Calculated properties

Within PW91, a nanosheet of GaS (uniaxial strain ε_yy = +0.8%, y in-plane and ⊥ shortest lattice vector) is found to have a theoretical E_gap of 2.3 eV. ordered InP₀.₇₅As₀.₂₅ (space group Cm) (+1.5% (001) biaxial strain, out-of-plane dimension fixed) was studied in r2SCAN, where its theoretical E_gap equals 0.6 eV. Within optB88-vdW, ordered Sr₀.₅Ca₀.₅TiO₃ (space group I-42m) (ε_biax = -1.5% in the (001) plane) is found to have a theoretical E_gap of 2.2 eV. Cd3HgS4 (space group P-43m) (on the lattice of Cd3HgSe4) was studied in HSE06@PBE, where its theoretical E_gap equals 1.3 eV. ordered Ga₀.₆₂₅Al₀.₃₇₅N (space group Cm) was studied in RPBE, where its theoretical E_gap equals 2.7 eV. KNbO₃ (space group Amm2) (input structure: Amm2 (No. 38)) was studied in HSE06@PBE, where its theoretical E_gap equals 4.0 eV. NbWS2Se2 (space group P3m1) was studied in LDA (VWN), where its theoretical E_gap equals 0.0 eV. Within HSE06, BaCd₂PAs (space group P4mm) is found to have a theoretical E_gap of 1.0 eV. ordered Sn₀.₁₂₅Si₀.₃₇₅Ge₀.₅ (space group I2₁2₁2₁) was studied in GFN1-xTB (tight binding), where its theoretical E_gap equals 0.3 eV. Within HSE06@PBE, MgZn₅O₆ (space group R3) (+2% (0001) biaxial strain, out-of-plane dimension fixed) is found to have a theoretical E_gap of 2.7 eV. ordered Ge₁.₅Si₁.₅N₄ (space group Pm) was studied in PBE0@PBE, where its theoretical E_gap equals 5.6 eV. Within HSE06@PBE, BaTeF₆ (space group Fdd2) (uniaxial strain ∥ [010]: +1%) is found to have a theoretical E_gap of 7.2 eV. Within LDA, ordered W₀.₅Mo₀.₅Se₂ (space group P-3m1) is found to have a theoretical E_gap of 0.8 eV. In experiments on W0.5Mo0.5Se2 (monolayer, P63/mmc), the optical gap is 1.57 eV (monolayer, 300 K, photoluminescence). Within HSE06, LaBiFe₂O₆ (space group R3) (ε_biax = -1.6% in the (0001) plane) is found to have a theoretical E_gap of 2.3 eV. Experiment gives unstrained LaBiFe2O6 (orthorhombic perovskite, Pnma) a band gap of 2.17 eV (ceramic, UV-Vis-NIR diffuse reflectance). Within r2SCAN, ordered Hf₀.₅Ti₀.₅S₂ (space group P2/m) is found to have a theoretical E_gap of 0.3 eV. Mo₃SnS₈ (space group Pmm2) was studied in LDA, where its theoretical E_gap equals 0.0 eV.